Simulation summary

## IrSi in P63mc
r2SCAN results
remark: doubtful: it includes the strain energy of another functional's geometry
ΔE_f: -0.17 eV/atom
lab value: IrSi (Pnma): formation enthalpy -127.6 kJ/mol (powder, high-temperature mixing calorimetry)

## CrMoCN in #160
PBE results
ΔE_f: -0.12 eV/atom

## Mg2Hg2Se3Te in Cm
PET-MAD-S 1.6 (machine-learned potential) results
ΔE_f: -0.79 eV/atom

## In3TeSeS in #8
SevenNet-0+D3(BJ) (machine-learned potential) results
ΔE_f: -0.45 eV/atom

## ZrSSe in #156
optB88-vdW results
ΔE_f: -1.59 eV/atom

## Na2CuClBr2 in #156
LDA results
remark: doubtful: it includes the strain energy of another functional's geometry
ΔE_f: -1.30 eV/atom

## Li2HN in #160
PBE results
ΔE_f: -0.43 eV/atom
lab value: Li2HN (cubic): formation enthalpy -221 kJ/mol (298 K)

## fergusonite YNbO4 in #15
WC results
remark: doubtful: it includes the strain energy of another functional's geometry
ΔE_f: -3.26 eV/atom

## In5PSb4 in R3m
PBE results
ΔE_f: -0.11 eV/atom

## Ta3MoSe8, freestanding sheet
r2SCAN results
remark: doubtful: it includes the strain energy of another functional's geometry
ΔE_f: -0.81 eV/atom

## YScInN3 in P3m1
r2SCAN results
ΔE_f: -1.33 eV/atom

## KMgNdHg in F-43m
MS2 results
ΔE_f: 0.10 eV/atom

## W3MoGe2Si6 in #12
PET-OMat-S (machine-learned potential) results
ΔE_f: -0.25 eV/atom

## Cs2Co2ZnO4 in C2/c
PBE+U results
ΔE_f: -1.42 eV/atom

## PdRuOs4 in #67
WC results
remark: doubtful: it includes the strain energy of another functional's geometry
ΔE_f: 0.63 eV/atom

## Pb3ZrSn2O9 in #38
PBE results
ΔE_f: -1.67 eV/atom

## PbCP2H5I3 in #38
PBEsol results
remark: doubtful: it includes the strain energy of another functional's geometry
ΔE_f: -0.02 eV/atom

## Ti3W3C5 in #8
WC results
remark: doubtful: it includes the strain energy of another functional's geometry
ΔE_f: -0.61 eV/atom

## BiSbS3 in Cm
PBE+D3(BJ) results
ΔE_f: -0.37 eV/atom

## ordered Sn0.25Ge0.75 in #187
PET-OMat-S (machine-learned potential) results
ΔE_f: 0.04 eV/atom

## ScHF2 in #123
SevenNet-l3i5 (machine-learned potential) results
ΔE_f: -2.74 eV/atom

## SrSc2B2O7 in #155
PBEsol results
ΔE_f: -3.02 eV/atom

## Sc2CO in R-3m
PBE results
ΔE_f: -1.95 eV/atom

## Ta2Mo2TiC5 in #139
r2SCAN results
ΔE_f: -0.49 eV/atom